WC gives tetragonal W₄VTa₃ (space group P4/mmm) a D(E) averaged from about 0.2 eV below to about 0.2 eV above EF of 0.746 states/eV per atom.
rev-vdW-DF2+SOC predicts that L10 MnPt has a magnitude of the largest atomic orbital magnetic moment of 0.037 μB.
DFT-r2SCAN gives orthorhombic Be₄S₃O (space group Amm2) an atomic volume of 12.9 Å^3/atom.
rVV10 gives rhombohedral ordered InSe₀.₇₅S₀.₂₅ (space group R3m) (uniaxial [11-20] strain of +1%) (remark: without LO-TO splitting) a top zone-centre optical mode of 244 cm^-1.
SevenNet-0 (machine-learned potential) predicts that orthorhombic zinc silicate (Zn₂SiO₄) (space group Cmmm) has an atomic volume of 10.0 Å^3/atom. Experimentally, Zn2SiO4 (R-3) has a volume of 12.46 Å³/atom (diffraction).
Stillinger-Weber (force field) predicts that monoclinic Zn₄Se₂STe (space group Pm) has a Debye temperature from elastic wave velocities of 301.4 K.
DFT (LDA) predicts that trigonal Rb₂CsAt₃ (space group P-3m1) ((0001)-plane biaxial strain: +0.5%) has a theoretical minimum vertical band gap of 2.952 eV.
DFT (LDA) gives rhombohedral ordered Mg₀.₅Zn₀.₅O (space group R3m) an atomic volume of 11.5 Å^3/atom.
DFT (LDA) gives orthorhombic Co₄IrNi₃ (space group C222) (remark: doubtful: it includes the strain energy of another functional's geometry) a mixing energy relative to IrCo and NiCo in the I41/amd structure of 27.74 meV atom⁻¹.
DFT-r2SCAN predicts that hexagonal Al₆ScY (space group P-6m2) has an a of 6.130 angstrom, a cell length c of 4.544 angstrom, a density of 3.321 g/cm^3 and a ⟨dNN⟩ of 2.802 angstrom.
DFT-HSE06 predicts that tetragonal lithium scandate (LiScO₂) (space group I4₁/amd) has a theoretical minimum vertical band gap of 5.752 eV.
DFT-r2SCAN predicts that tetragonal AlNi₆Hf (space group P4/mmm) (using the HfNi₆Sn cell parameters) has a ⟨dNN⟩ of 2.558 angstrom and a mean bond length between the Al site and its 12 nearest neighbours of 2.564 angstrom.
DFT-PBEsol gives tetragonal Al₂AgLiSe₄ (space group I-42m) (remark: without LO-TO splitting) a top zone-centre optical mode of 407 cm^-1.
DFT (LDA) gives NaHS (space group I4/m) (-2.4% biaxial strain in the (001) plane) a theoretical bandgap energy of 2.66 eV.
DFT-PBEsol gives Ag3AuSn (space group Cm) a D(E) averaged from about 0.4 eV below to about 0.4 eV above EF of 0.277 states/eV per atom, a Voigt–Reuss–Hill shear modulus of 25.07 GPa, a VRH-averaged elastic modulus E of 70.00 GPa, a highest Γ-point phonon frequency of the simulation cell of 144.3 cm^-1, a mixing energy relative to Ag₄Sn and Au₄Sn in the I4/m structure of -27.29 meV atom⁻¹ and a Poisson's ratio νH in the Hill approximation of 0.396.
DFT-PBEsol predicts that ZrPdAg2 (space group I4/mmm) has a bulk elastic modulus of 148 GPa.
DFT-r2SCAN gives tetragonal HgZn₂YMg (space group I-4m2) a theoretical bandgap energy of 0.00 eV.
DFT-PBEsol predicts that Li2InAlS2Se2 (space group C2) has a lowest zone-centre optic mode frequency (negative when imaginary) of 75.16 cm^-1, an ε∞ (isotropic average) of 5.235 and a directionally averaged long-wavelength refractive index of 2.288.
vdW-DF-cx gives monoclinic PtSSe (space group C2/m) ((100)-plane biaxial strain: +2.4%, cell clamped out of plane) a strain energy of 14.03 meV atom⁻¹ and an avg. in-plane stress (+ = tension) of 4.350 GPa.
DFT-PBEsol predicts that Mg2CdZn2Se5 (space group I-4m2) has a formation energy of -0.85 eV/atom.
MACE-MPA-0 (machine-learned potential) predicts that tetragonal PtPd₂Nb (space group P4/mmm) (remark: without LO-TO splitting) has a top zone-centre optical mode of 191 cm^-1.
DFT-r2SCAN gives elpasolite InNaK₂F₆ a highest Γ-point phonon frequency of the simulation cell of 536.5 cm^-1.
DFT-PBEsol predicts that cubic SnPdTi₆ (space group Pm-3) has a bulk elastic modulus of 135 GPa.
TASK gives monoclinic Hg₃PbSe₂Te₂ (space group Cm) (remark: doubtful) a hole effective mass (harmonic mean over directions) of 0.284 m_e.
DFT-HSE06 gives rhombohedral AlLuCO (space group R-3m) a density of 7.489 g/cm^3, a ⟨dNN⟩ of 2.022 angstrom, an a of 3.393 angstrom, a cell length c of 30.69 angstrom and a mean bond length between the Lu site and its 6 nearest neighbours of 2.360 angstrom.
r2SCAN-L gives cubic SnTa₃ (space group Pm-3n) (uniaxial [111] strain of -0.5%) an atomic volume of 18.7 Å^3/atom. As measured, unstrained SnTa3 (Pm-3n) has a volume of 18.36 Å³/atom (diffraction).
PET-MAD-S 1.6+D3(BJ) (machine-learned potential) predicts that tetragonal Cs₂GeF₂Cl₄ (space group I4/mmm) (at 2 gigapascals) has an atomic volume of 24.6 Å^3/atom.
DFT-r2SCAN gives orthorhombic Rh₂TaB₄ (space group Immm) (remark: without LO-TO splitting) a top zone-centre optical mode of 747 cm^-1.
HSE06+D3(BJ) predicts that monoclinic HgNb₂Cl₆ (space group C2/m) has a theoretical bandgap energy of 0.00 eV.
DFT-r2SCAN gives tetragonal Hg₂PbMgS₄ (space group I-42m) an atomic volume of 27.1 Å^3/atom.
vdW-DF3-opt2 predicts that rhombohedral GeSc₂Se₄ (space group R3m) has a formation energy of -1.27 eV/atom.
AM05 gives orthorhombic Zr₄CN₃ (space group Cmmm) a D(E) averaged from about 0.2 eV below to about 0.2 eV above EF of 0.295 states/eV per atom.